Computed values

Calculations on orthorhombic Pb$_4$S$_2$SeTe (space group Cmmm) ([010] axis strained uniaxially by +2%) with PET-OMat-S (machine-learned potential) yield a volume of 30.5 Å³ per atom.

Calculations on cubic Na$_2$O (space group Pn$\bar{3}$m) (constrained to the Ag$_2$O lattice) with PBEsol yield a lowest optical phonon at the zone centre (negative if imaginary) of -152.2 cm⁻¹.

With PET-OMat-S (machine-learned potential), we obtain for rhombohedral Mn$_2$NiAuPb$_2$ (space group R3m) a formation energy of 0.16 eV per atom.

Calculations on tetragonal ZnSnO$_2$ (space group P4mm) with PBE+D3(BJ) yield a volume of 16.8 Å³ per atom.

With SevenNet-l3i5 (machine-learned potential), we obtain for cubic CuAgNiGa (space group F$\bar{4}$3m) a formation energy of -0.05 eV per atom.

Calculations on orthorhombic Na$_9$Ga$_4$ (space group Cmcm) (biaxially strained by +3% in the (001) plane) with LDA (remark: doubtful) yield a density of states within about 0.4 eV of the Fermi level of 0.390 states/eV per atom.

Calculations on tetragonal NbMo$_2$ (space group I4/mmm) with optB88-vdW yield a volume of 16.5 Å³ per atom.

Calculations on trigonal VNbN (space group P3m1) with MACE-MPA-0 (machine-learned potential) yield a bulk modulus of 234 GPa.

With HSEsol, we obtain for orthorhombic Cu$_2$CoSnSe$_4$ (space group Fmm2) (under 1.5 GPa) a largest spin moment on one atom of 2.364 μB.

As measured, ZnTe (F-43m) has a volume of 28.22 Å³/atom (diffraction). With SevenNet-0+D3(BJ) (machine-learned potential), we obtain for rhombohedral ZnTe (space group R3m) a volume of 28.2 Å³ per atom.

Calculations on a 2D sheet of GaTe (isotropic in-plane strain of +1.2%) with PBEsol yield an ionization energy of 5.30 eV.

Calculations on monoclinic Si$_8$CGe$_7$ (space group C2) with HSE06@PBE yield a theoretical smallest direct gap of 0.973 eV.

Calculations on cubic GeCO$_4$ (space group F$\bar{4}$3m) with LDA yield a volume of 14.6 Å³ per atom.

Calculations on Ca2H3AsO6 (space group P-62m) with r²SCAN+D3(BJ)-ATM yield a lowest optical phonon at the zone centre (negative if imaginary) of 59.93 cm⁻¹, a mean electronic relative permittivity of 3.478 and a long-wavelength refractive index (mean over directions) of 1.865.

Calculations on cubic LaLuAl$_2$O$_6$ (space group Fm$\bar{3}$m) with PBEsol yield a formation energy of -3.32 eV per atom.

Calculations on tetragonal CoCu$_5$ (space group P4/mmm) with RPBE yield a density of states within about 0.2 eV of the Fermi level of 0.555 states/eV per atom, a spin polarisation near the Fermi level of -48.06 % and a largest spin moment on one atom of 1.738 μB.

With HSE06, we obtain for a sheet of GeScSbTe4 a theoretical band gap of 1.06 eV.

Calculations on monoclinic BaTiO$_3$ (space group Pm) (+1.5% (001) biaxial strain, out-of-plane dimension fixed) with CHGNet 0.3.0 (machine-learned potential) yield an energy relative to the unstrained cell of 5.316 meV/atom and a mean in-plane stress, positive in tension of 3.040 GPa.

With r2SCAN, we obtain for tetragonal RuCo$_4$Si$_{10}$ (space group I4/mmm) a density of states within about 0.4 eV of the Fermi level of 0.368 states/eV per atom.

Calculations on rhombohedral CsNiCl$_3$ (space group R$\bar{3}$m) with PBEsol yield a density of 4.010 g/cm³, a mean distance to the nearest neighbour of 2.608 Å, a lattice constant a of 7.043 Å, a lattice constant c of 25.85 Å and a mean distance from the Ni site to its 6 nearest neighbours of 2.388 Å.

Calculations on cubic GdNiSb (space group F$\bar{4}$3m) with PBE (remark: without LO-TO splitting) yield a highest zone-center phonon of 159 cm⁻¹.

With r²SCAN+D3(BJ), we obtain for trigonal Mg$_3$H$_4$O$_5$ (space group P$\bar{3}$m1) ([1$\bar{1}$00] axis strained uniaxially by -2%) an electron effective mass of 0.46 electron masses.

With PBE, we obtain for SrHfNi₂Ga₂ (space group Imm2, orthorhombic) (at 0.5 GPa) a density of states within about 0.2 eV of the Fermi level of 0.688 states/eV per atom.

Calculations on monoclinic WNbCN (space group Pm) with TPSS yield a density of states within about 0.2 eV of the Fermi level of 0.513 states/eV per atom.